MgHgZnTe₃ in P3m1, No. 156
functional: GW (G0W0@PBE)
theoretical VBM–CBM gap: 0.8 eV

Ni₃CdGe₄Se₈ in Pm, No. 6
functional: PBE
ρ: 5.339 g/cm^3
average nearest-neighbor distance: 2.410 angstrom
lattice parameter a: 9.430 angstrom
cell length b: 3.864 angstrom
c-axis length: 10.41 angstrom
β (conventional cell): 97.02 deg

In₃AlGa₂P₆ in P31m, No. 157, +2% isotropic strain within the (0001) plane
functional: PBE+D4
effective mass of electrons: 0.14 m_0

WSeTe in P6₃mc, No. 186, +2% [112̄0] uniaxial strain, lateral dimensions fixed
functional: TASK
remark: doubtful
effective mass of electrons: 0.47 m_0

NiVO3 in Cmcm
functional: MACE-MPA-0 (machine-learned potential)
frequency of the lowest Γ-point optical mode (negative values denote imaginary frequencies): 71.61 cm^-1

BaAl₂ZrO₆ in R32, No. 155, under an applied pressure of 6 GPa
functional: rigid-ion Morse (force field)
V/N: 11 Å³ per atom

CdSiO₃ (cadmium metasilicate) in C2/m, No. 12, -3% isotropic strain within the (100) plane
functional: HSE06@PBE
theoretical VBM–CBM gap: 3.8 eV
observed: unstrained CdSiO3 (P21/c): band gap = 5.1 eV (powder, 10 K, synchrotron UV-VUV luminescence excitation edge)

CuMnOS in Pm, No. 6
functional: PBEsol
DOS within ~0.4 eV of E_F: 0.330 states/eV per atom
maximum site-projected spin moment: 3.668 Bohr magnetons

TaSnSe₂S₂, atomically thin sheet
functional: r²SCAN
remark: doubtful
work function: 5.3 eV

S₂SiO₆ in P2₁/c, No. 14, in the unit cell of Se₂SiO₆
functional: LDA
effective mass of electrons: 0.68 m_0

Sc2GaN3 in P-3m1, on the lattice of Sc2InN3
functional: PET-MAD-S 1.6 (machine-learned potential)
second-order elastic constant C11: 298.8 GPa
second-order elastic constant C12: 77.47 GPa
second-order elastic constant C13: 28.97 GPa
second-order elastic constant C33: 347.2 GPa
second-order elastic constant C44: 46.94 GPa

TiVW in Imma, No. 74, in the unit cell of ZrVW
functional: PBEsol
DOS within ~0.2 eV of E_F: 1.568 states/eV per atom